GGA-PBEsol run on calcite-type GaBO3, (0001) in-plane biaxial strain of -1.2% finished: volume = 8.5 Å³/atom; vs measured: unstrained GaBO3 (R-3c): volume 8.53 Å³/atom (100 K, diffraction)
GGA-PBE run on Zr3HfCN3 (No. 38), -1.2% uniaxial deformation along [001] finished: volume = 12.2 Å³/atom
SevenNet-l3i5 (machine-learned potential) run on MnAg (Pm-3m) (remark: not the ground state) finished: volume = 16.5 Å³/atom
GGA-PBEsol run on VTaSe5 (No. 6) finished: volume = 27.4 Å³/atom
GGA-PBE run on Pb4SSeTe2 (No. 25), (001) in-plane biaxial strain of +0.8% finished: volume = 32.4 Å³/atom
MACE-MPA-0 (machine-learned potential) run on SrGe6N8 (Imm2) finished: volume = 14.1 Å³/atom
PET-OMat-S (machine-learned potential) run on wurtzite GaP, (0001) in-plane biaxial strain of +0.75% finished: volume = 21.2 Å³/atom; vs measured: unstrained GaP (F-43m): volume 20.24 Å³/atom (diffraction)
rev-vdW-DF2 run on W2Mo2SeTe7 (P3m1) finished: volume = 25.0 Å³/atom
MACE-MPA-0+D3(BJ) (machine-learned potential) run on GaIn3Se2S2 (No. 160) finished: volume = 27.1 Å³/atom
MACE-MPA-0 (machine-learned potential) run on Fe4Co (Fmmm), -1% uniaxial strain along [010] finished: volume = 11.7 Å³/atom
PET-OMat-S (machine-learned potential) run on CoMo (No. 166), (0001) in-plane biaxial strain of -0.75% finished: volume = 13.1 Å³/atom
PET-OMAD-S (machine-learned potential) run on rutile TiO2 (P42/mnm), +2.4% biaxial strain in the (100) plane finished: volume = 10.5 Å³/atom; vs measured: unstrained TiO2 (P42/mnm): volume 10.40 Å³/atom (diffraction)
PET-OMat-S (machine-learned potential) run on α-WO3 (No. 130), pressurized to 4 GPa finished: volume = 13.6 Å³/atom; vs measured: WO3 (P4/ncc) at ambient pressure: volume 13.74 Å³/atom (diffraction)
PET-MAD-S 1.6 (machine-learned potential) run on AlGaNP (No. 25), (001) in-plane biaxial strain of +1% finished: volume = 15.2 Å³/atom
GGA-PBEsol run on ordered Ge0.375Si0.625 (No. 38), -0.8% uniaxial deformation along [010] finished: volume = 21.0 Å³/atom
GGA-PBEsol run on Sc2GaAlO6 (P-6m2), -3.6% biaxial strain in the (11-20) plane finished: volume = 10.3 Å³/atom